Simulation summary

Task: estimate the GGA-PBEsol result for AgPt2Y2 in Immm.
Answer: intrinsic resistivity at 300 K 27.5 uOhm cm

Task: estimate the GGA-PBEsol result for Ba2SiGe in Amm2 (remark: doubtful).
Answer: intrinsic resistivity at 300 K 69.3 uOhm cm

Q: What does GGA-PBEsol give for GaPd2Mg in Cmcm?
A: The intrinsic resistivity at 300 K is 11.8 uOhm cm.

Task: estimate the r²SCAN result for YZrLi2 in Fm-3m (on the lattice of YZrZn2).
Answer: intrinsic resistivity at 300 K 52.1 uOhm cm

Q: What does r²SCAN give for Al3Cu2Ir in P-3m1?
A: The intrinsic resistivity at 300 K is 10.9 uOhm cm.

Q: What does r²SCAN give for AlZnLa in Ima2 (remark: doubtful)?
A: The intrinsic resistivity at 300 K is 65.3 uOhm cm.

Q: What does GGA-PBEsol give for rutile ruthenium dioxide (+3% equibiaxial strain in (110), other strain components zero)?
A: The intrinsic resistivity at 300 K is 41.1 uOhm cm.
When unstrained RuO2 (rutile, P42/mnm) is measured, the resistivity is 35.2 μΩ cm (300 K).

Q: What does r²SCAN give for PtCuY2 in Fm-3m?
A: The intrinsic resistivity at 300 K is 19.5 uOhm cm.

Q: What does GGA-PBEsol give for ZnIrHfMg in F-43m?
A: The intrinsic resistivity at 300 K is 28.5 uOhm cm.

Q: What does r²SCAN give for CuZnBa2 in P4/mmm (lattice parameters set to Ba2AuCu values)?
A: The intrinsic resistivity at 300 K is 59.7 uOhm cm.

Task: estimate the GGA-PBEsol result for ZnGa2Ni3 in P-3m1.
Answer: intrinsic resistivity at 300 K 9.8 uOhm cm

Task: estimate the GGA-PBEsol result for ZnPtV6 in Pm-3 (remark: doubtful).
Answer: intrinsic resistivity at 300 K 121.2 uOhm cm

Task: estimate the r²SCAN result for BaScSi in P4/nmm.
Answer: intrinsic resistivity at 300 K 87.2 uOhm cm

Task: estimate the r²SCAN result for WN in Cm.
Answer: intrinsic resistivity at 300 K 26.2 uOhm cm

Task: estimate the r²SCAN result for Ta2W2CN3 in Pmm2.
Answer: intrinsic resistivity at 300 K 21.1 uOhm cm

Task: estimate the r²SCAN result for SnAlAgSc in Pmmm.
Answer: intrinsic resistivity at 300 K 11.3 uOhm cm

Task: estimate the r²SCAN result for AgCu2Sn in Ama2.
Answer: intrinsic resistivity at 300 K 10.7 uOhm cm

Task: estimate the r²SCAN result for Ba2Rh in P-3m1.
Answer: intrinsic resistivity at 300 K 50.7 uOhm cm

Q: What does GGA-PBEsol give for AgAuPd in I4mm?
A: The intrinsic resistivity at 300 K is 2.3 uOhm cm.

Task: estimate the r²SCAN result for bcc molybdenum.
Answer: intrinsic resistivity at 300 K 5.4 uOhm cm
Measurements on it find a resistivity of 5.2 μΩ cm (bulk).

Q: What does r²SCAN give for Sc2ZrPdCu2Al3 in Amm2?
A: The intrinsic resistivity at 300 K is 57.3 uOhm cm.

Q: What does r²SCAN give for ZrRu3B in Pm-3m?
A: The intrinsic resistivity at 300 K is 10.3 uOhm cm.

Task: estimate the GGA-PBEsol result for TiGeAs in P4/nmm.
Answer: intrinsic resistivity at 300 K 20.8 uOhm cm

Q: What does r²SCAN give for GaZr3 in Pm-3m (lattice parameters set to Zr3Sn values)?
A: The intrinsic resistivity at 300 K is 43.8 uOhm cm.

Q: What does GGA-PBEsol give for Mo3Cu in Cmmm?
A: The intrinsic resistivity at 300 K is 10.1 uOhm cm.

Task: estimate the GGA-PBEsol result for LaBa3 in Pm-3m.
Answer: intrinsic resistivity at 300 K 49.8 uOhm cm

Task: estimate the r²SCAN result for PtIr5 in P4/mmm.
Answer: intrinsic resistivity at 300 K 7.7 uOhm cm

Task: estimate the r²SCAN result for tungsten phosphide in P-6m2.
Answer: intrinsic resistivity at 300 K 10.3 uOhm cm
In the lab, WP (orthorhombic MnP-type (B31), Pnma) shows a resistivity of 40 μΩ cm (single crystal, 295 K, four-probe resistivity).

Task: estimate the r²SCAN result for Zr6Si2Al in P-62m (lattice parameters set to Zr6Ga2Al values).
Answer: intrinsic resistivity at 300 K 103.6 uOhm cm

Q: What does r²SCAN give for PtRuHfMg in F-43m (remark: doubtful)?
A: The intrinsic resistivity at 300 K is 10.6 uOhm cm.

Task: estimate the r²SCAN result for W2VTiN4 in Pmm2.
Answer: intrinsic resistivity at 300 K 44.9 uOhm cm

Q: What does GGA-PBEsol give for Zn3AuSc3Si2 in P-62m?
A: The intrinsic resistivity at 300 K is 22.8 uOhm cm.